First-principles data

cubic PdRuSc2 in Fm-3m, #225
functional: hybrid DFT (HSE06)
DOS near E_F (about ±0.2 eV): 0.241 states/eV per atom
average Fermi velocity: 6.668 10⁵ m/s

cubic sodium tantalate in Pm-3m, #221
functional: B3LYP
computed minimum direct band gap: 4.822 eV
polycrystalline shear modulus in the Voigt-Reuss-Hill approximation: 118.6 GPa
VRH-averaged elastic modulus E: 298.6 GPa
elastic constant C11: 461.9 GPa
elastic constant C12: 78.46 GPa
elastic constant C44: 85.09 GPa
measured: NaTaO3 (perovskite, Pnma): band gap = 4.0 eV (powder, solid-state synthesis at 850 °C)

La2Pt5Si2 in P4/mmm, on the lattice of Y2Pt5Si2
functional: DFT-PBEsol
remark: doubtful
DOS near E_F (about ±0.2 eV): 0.504 states/eV per atom

wurtzite lithium bromide, at 4.5 GPa
functional: DFT-PBEsol
average electron effective mass: 0.38 m_0

Hf4Se2TeS5 in Cm
functional: r2SCAN+rVV10
bulk modulus B: 33 GPa

trigonal SeTeZr in P3m1, #156
functional: vdW-DF-C09
DOS near E_F (about ±0.4 eV): 0.237 states/eV per atom

tetragonal CH4N2S (thiourea) in P-42_1m, #113
functional: DFT (LDA)
average electron effective mass: 1.63 m_0

fluorite-type tin dioxide in Fm-3m, #225
functional: DFT-PBEsol
cell volume per atom: 11.0 A^3/atom
measured: SnO2 (P42/mnm): volume = 11.92 Å³/atom (diffraction)